Computed values

With HSE06@PBE, we obtain for WMoS4 [Pmmn] a calculated bandgap of 1.29 eV. Experimentally, WMoS4 (alloy, P63/mmc) has a band gap of 1.4 eV (photoluminescence at ambient conditions).
With GLLB-SC, we obtain for ellisite (Tl3AsS3) [R3m] a calculated bandgap of 2.41 eV.
With HSEsol, we obtain for tetragonal BiY2Sb [P4/mmm] (remark: doubtful: the step to a band edge, which was taken from another method's bands, may not hold here) a calculated bandgap of 0.00 eV.
With PW91, we obtain for monoclinic Ni4Co2PtIrSi8 [Cm] a calculated bandgap of 0.00 eV.